Computed values

Formula & Symmetry & Theory & Result & experimental value \\
\hline
Ag$_{2}$CrO$_{2}$ & P-3m1 & Boltzmann equation in r2SCAN+U & share of the lattice thermal conductivity that is tunnelling between modes at 300 K by the Boltzmann equation in r2SCAN+U 0.72 %; mean width of the phonons, as a share of their frequency, at 300 K by the Boltzmann equation in r2SCAN+U 2.35 % & - \\
Cr$_{2}$O(PO$_{4}$) & C2/c & Boltzmann equation in r2SCAN+U & share of the lattice thermal conductivity that is tunnelling between modes at 300 K by the Boltzmann equation in r2SCAN+U 6.87 %; mean width of the phonons, as a share of their frequency, at 300 K by the Boltzmann equation in r2SCAN+U 1.80 % & - \\
FeB$_{2}$O$_{4}$ & P-1 & Boltzmann equation in r2SCAN+U & share of the lattice thermal conductivity that is tunnelling between modes at 300 K by the Boltzmann equation in r2SCAN+U 3.00 %; mean width of the phonons, as a share of their frequency, in r2SCAN+U at 300 K 1.1 % & - \\
MgV$_{4}$O$_{10}$ & P-1 & Boltzmann equation in r2SCAN+U & share of the lattice thermal conductivity that is tunnelling between modes at 300 K by the Boltzmann equation in r2SCAN+U 5.00 %; mean width of the phonons, as a share of their frequency, in r2SCAN+U at 300 K 1.8 % & - \\
ZnGa$_{2}$O$_{4}$ (zinc gallate) & Imma & Boltzmann equation in r2SCAN+U & share of the lattice thermal conductivity that is tunnelling between modes at 300 K by the Boltzmann equation in r2SCAN+U 2.47 %; ratio of the best direction's lattice thermal conductivity to the worst's at 300 K by the Boltzmann equation in r2SCAN+U 1.08; lattice thermal conductivity in its worst direction at 300 K by the Boltzmann equation in r2SCAN+U 18.84 W/(m K); mean width of the phonons, as a share of their frequency, at 300 K by the Boltzmann equation in r2SCAN+U 1.71 %; mean lattice thermal conductivity in r2SCAN+U at 300 K 19.81 W/(m K) & ZnGa2O4 (Fd-3m): thermal conductivity 22.1 W/(m K) (single crystal, 295 K, laser flash diffusivity) \\
Zn$_{2}$VO$_{4}$ & Imma & Boltzmann equation in r2SCAN+U & share of the lattice thermal conductivity that is tunnelling between modes at 300 K by the Boltzmann equation in r2SCAN+U 9.61 %; mean width of the phonons, as a share of their frequency, at 300 K by the Boltzmann equation in r2SCAN+U 3.62 % & - \\
CaCu$_{2}$O$_{3}$ & Pmmn & Boltzmann equation in r2SCAN+U & share of the lattice thermal conductivity that is tunnelling between modes at 300 K by the Boltzmann equation in r2SCAN+U 4.27 %; mean width of the phonons, as a share of their frequency, in r2SCAN+U at 300 K 2.3 % & - \\
MnV(P$_{2}$O$_{7}$)$_{2}$ & P1 & Boltzmann equation in r2SCAN+U & share of the lattice thermal conductivity that is tunnelling between modes at 300 K by the Boltzmann equation in r2SCAN+U 13.18 %; mean width of the phonons, as a share of their frequency, at 300 K by the Boltzmann equation in r2SCAN+U 1.94 % & - \\
Cu$_{3}$ZnV$_{4}$O$_{14}$ & P1 & Boltzmann equation in r2SCAN+U & share of the lattice thermal conductivity that is tunnelling between modes at 300 K by the Boltzmann equation in r2SCAN+U 43.00 %; mean width of the phonons, as a share of their frequency, at 300 K by the Boltzmann equation in r2SCAN+U 5.70 % & - \\
BaMn$_{2}$O$_{4}$ & P2$_{1}$/m & Boltzmann equation in r2SCAN+U & share of the lattice thermal conductivity that is tunnelling between modes at 300 K by the Boltzmann equation in r2SCAN+U 8.00 %; mean width of the phonons, as a share of their frequency, in r2SCAN+U at 300 K 2.7 % & - \\
spinel manganese dioxide & - & Boltzmann equation in r2SCAN+U & share of the lattice thermal conductivity that is tunnelling between modes at 300 K by the Boltzmann equation in r2SCAN+U 1.00 %; mean width of the phonons, as a share of their frequency, in r2SCAN+U at 300 K 0.4 % & - \\
MgNi4O8 & R-3m & Boltzmann equation in r2SCAN+U & share of the lattice thermal conductivity that is tunnelling between modes at 300 K by the Boltzmann equation in r2SCAN+U 1.08 %; mean width of the phonons, as a share of their frequency, at 300 K by the Boltzmann equation in r2SCAN+U 0.64 % & - \\
LaCrTeO$_{6}$ & P-31c & Boltzmann equation in r2SCAN+U & share of the lattice thermal conductivity that is tunnelling between modes at 300 K by the Boltzmann equation in r2SCAN+U 3.74 %; mean width of the phonons, as a share of their frequency, at 300 K by the Boltzmann equation in r2SCAN+U 0.94 % & - \\
Zn2MnTa2O8 & C2/c & Boltzmann equation in r2SCAN+U & share of the lattice thermal conductivity that is tunnelling between modes at 300 K by the Boltzmann equation in r2SCAN+U 12.00 %; mean width of the phonons, as a share of their frequency, at 300 K by the Boltzmann equation in r2SCAN+U 2.60 % & - \\
Sm$_{2}$MnTiO$_{6}$ & P2$_{1}$/c & Boltzmann equation in r2SCAN+U & share of the lattice thermal conductivity that is tunnelling between modes at 300 K by the Boltzmann equation in r2SCAN+U 12.16 %; mean width of the phonons, as a share of their frequency, in r2SCAN+U at 300 K 3.2 % & - \\
Mg2Mo3O8 & P63mc & Boltzmann equation in r2SCAN+U & share of the lattice thermal conductivity that is tunnelling between modes at 300 K by the Boltzmann equation in r2SCAN+U 1.90 %; ratio of the best direction's lattice thermal conductivity to the worst's at 300 K by the Boltzmann equation in r2SCAN+U 1.87; lattice thermal conductivity in its worst direction at 300 K by the Boltzmann equation in r2SCAN+U 12.07 W/(m K); mean width of the phonons, as a share of their frequency, at 300 K by the Boltzmann equation in r2SCAN+U 0.80 %; mean lattice thermal conductivity in r2SCAN+U at 300 K 19.1 W/(m K) & - \\